[MS2] orthorhombic AlMg10As (space group Amm2), +1.2% axial strain in the [010] direction: density of states N(E) averaged over approximately EF ± 0.4 eV = 0.367 states/eV per atom
[PET-OMAD-S+D3(BJ) (machine-learned potential)] SnSi5C6 (space group Cm): G_VRH = 145.6 GPa, isotropic Young's modulus in the Voigt–Reuss–Hill (VRH) scheme = 352.7 GPa
[GFN1-xTB (tight binding)] trigonal MoW2TaS8 (space group P3m1), under uniaxial strain of +3% in the [1-100] direction, other dimensions fixed (remark: doubtful: it relaxed to a cell whose proportions differ from the given one's by over 8%): density of states N(E) averaged over approximately EF ± 0.4 eV = 0.242 states/eV per atom, E_strained − E_unstrained = 8.011 meV atom⁻¹, uniaxial stress σ (positive in tension) = 4.784 GPa
[PW91] hexagonal K3Bi (space group P63/mmc): average volume per atom = 46 Å3/atom [experiment: volume 45.17 Å³/atom (diffraction)]
[DFT-PBEsol] tetragonal Ru5NbAl4 (space group P4/m), applied [110]–[001] shear of +3%: average nearest-neighbor distance = 2.566 Å, minimum first-shell distance around Al = 2.554 Å, largest Al–ligand distance in the first coordination shell = 2.651 Å
[PBEsol+U] Hf2ZrGeO8 (space group Cm), on the lattice of Hf2TiGeO8: electron effective mass = 0.99 mₑ
[SevenNet-l3i5 (machine-learned potential)] cubic Zr2SrBaO6 (space group Fm-3m): min. optical phonon freq. at Γ (imag. as negative) = -136.4 1/cm
[revTPSS] TiRuNi2Si8 (space group P2/m), at 6 GPa: density of states N(E) averaged over approximately EF ± 0.4 eV = 0.287 states/eV per atom
[DFT-PBEsol] orthorhombic AlCuCo (space group Imma): lattice parameter along the a axis = 4.593 Å, b-axis length = 4.698 Å, cell parameter along the c axis = 6.778 Å, mass density = 6.788 g/cm^3, average nearest-neighbor distance = 2.458 Å, minimum first-shell distance around Co = 2.349 Å
[DFT (LDA)] hexagonal ReSnSe4 (space group P-6m2), +1.6% equibiaxial strain in (0001): average volume per atom = 22 Å3/atom
[GFN1-xTB (tight binding)] tetragonal In2PAs (space group P-4m2) (remark: without LO-TO splitting): highest Γ-point phonon frequency = 326 1/cm
[PBE+D3(BJ)] hexagonal PbCaH4 (space group P-6m2): heat of formation = -0.1 eV atom⁻¹
[DFT-PBEsol] tetragonal AlGa2As3 (space group P-4m2): average volume per atom = 23 Å3/atom
[PET-OMat-S (machine-learned potential)] tetragonal ReCrCa3Se7 (space group I4mm): average volume per atom = 25 Å3/atom
[PBE+U] tetragonal MnLi4Na2O5 (space group I4mm): largest single-site spin moment (m_max) = 3.110 Bohr magnetons
[PET-MAD-S 1.6 (machine-learned potential)] Sb (space group Pm-3m): G_VRH = 25.93 GPa, isotropic Young's modulus in the Voigt–Reuss–Hill (VRH) scheme = 66.86 GPa, elastic stiffness c11 = 128.4 GPa, elastic stiffness c12 = 15.03 GPa, elastic stiffness c44 = 14.42 GPa [experiment: Sb (R-3m): Young's modulus 79 GPa; Sb (trigonal, R-3m): shear modulus 20 GPa]
[DFT (r2SCAN)] B2 LiMg (remark: doubtful; without LO-TO splitting): highest Γ-point phonon frequency = 379 1/cm
[DFT-PBEsol] ZnCo3C (space group Pm-3m), spins alternating (111) planes (remark: doubtful): density of states N(E) averaged over approximately EF ± 0.4 eV = 0.972 states/eV per atom
[DFT (LDA)] hexagonal silica (space group P6_222) (remark: doubtful: it includes the strain energy of another functional's geometry): heat of formation = -3.1 eV atom⁻¹ [experiment: SiO2 (quartz α): formation enthalpy -910.9 kJ/mol]
[DFT-PBE] HfC (space group Fm-3m), on the lattice of NbC: average nearest-neighbor distance = 2.241 Å, mean distance d_avg of the 6 nearest atoms from the Hf site = 2.241 Å
[hybrid DFT (HSE06)] Cr2F5 (space group C2/c): largest single-site spin moment (m_max) = 3.079 Bohr magnetons [experiment: ordered moment 2.66 μB (for Cr, 2 K, neutron powder diffraction)]
[PET-OMat-S (machine-learned potential)] orthorhombic NiCoRuSi6 (space group Imm2): bulk modulus K = 163 GPa
[DFT-PBE] tetragonal Yb2SO (space group P4/mmm) (remark: without LO-TO splitting): highest Γ-point phonon frequency = 321 1/cm
[DFT-PBEsol] orthorhombic Nb3W2 (space group Fmmm), +1% equibiaxial strain in (001): lattice parameter along the a axis = 3.236 Å, b-axis length = 4.576 Å, cell parameter along the c axis = 22.68 Å, mass density = 12.79 g/cm^3, average nearest-neighbor distance = 2.742 Å, minimum first-shell distance around W = 2.686 Å